Calculated properties

Formula; Space group; Theory; Volume per atom [Å³/atom]; experiment
LiAg7Hg3Sn4TcTe8Se8; P1; r²SCAN+rVV10; 29.9; -
NaSrZr2Zn6; R3m; r²SCAN+rVV10; 22.1; -
AgTa7S14; P63/m; DFT-r2SCAN; 20.5; -
C3H3N3S3; P-1; r²SCAN+rVV10; 13.2; volume = 13.54 Å³/atom (173 K, diffraction)
Sr2AuO3; C2/m; DFT-r2SCAN; 16.2; -
Mg4TiN4; P-1; r²SCANh; 11.8; -
TaPd9In2; P4/mmm; DFT-r2SCAN; 15.7; -
Ba3ZnO4; Pmc21; DFT-r2SCAN; 19.0; -
ThCu2P2; P-3m1; r²SCAN+rVV10; 17.9; volume = 18.18 Å³/atom (diffraction)
BiTa29N50; Amm2; DFT-r2SCAN; 12.9; -
IrF3 (iridium trifluoride); Pm-3m; DFT-HSE06; 16.0; IrF3 (R-3c): volume = 12.13 Å³/atom (diffraction)
Ba8Bi2O11; Cm; DFT-r2SCAN; 20.3; -
Li2Sr2Mg2SiTe3; P-3m1; DFT-r2SCAN; 28.2; -
rocksalt yttrium phosphide; Fm-3m; DFT-r2SCAN; 22.9; volume = 22.57 Å³/atom (diffraction)
CaHfN2; I41/amd; DFT-r2SCAN; 12.8; -
Ag2HgSiTe3Se; Cm; r²SCAN+rVV10; 29.3; -
ReSbO5; I-4; DFT-r2SCAN; 18.7; -
CaY14HfON15; P4mm; r²SCAN+rVV10; 14.3; -
CsNO2 (cesium nitrite); P3121; DFT-r2SCAN; 20.6; -
SrCaBe2O4; I-4; r²SCAN+rVV10; 10.6; -
CaSc3SiAs; P4/nmm; DFT-r2SCAN; 22.1; -
VAsO5 (vanadyl arsenate); P212121; r²SCAN+U; 12.9; VAsO5 (P21/c): volume = 11.92 Å³/atom (298 K, diffraction)
titanium silicon carbide MAX phase; -; DFT-r2SCAN; 12.0; volume = 11.89 Å³/atom (diffraction)
Al4Ge3Sb4SiO24; Pmm2; r²SCAN+rVV10; 9.7; -
GaCl3 (gallium trichloride); Cmce; optB86b-vdW; 26.9; GaCl3 (C2/m): volume = 29.31 Å³/atom (diffraction)
SbAsSeS2; Pnma; r²SCAN+D4; 25.2; -
Zn3BeSe4; I-42m; r²SCAN+rVV10; 20.9; -
Cu2ZnSiSe4 (copper zinc silicon selenide); I-4; DFT-PBEsol; 20.7; -
Sc4ZrN4; C2/m; revTPSS; 12.9; -
Cu4Al3Te7; C2; DFT-r2SCAN; 27.1; -
VCo2; P42/mnm; DFT-r2SCAN; 11.4; -
RbSc2B2O2; P-3m1; DFT-r2SCAN; 12.7; -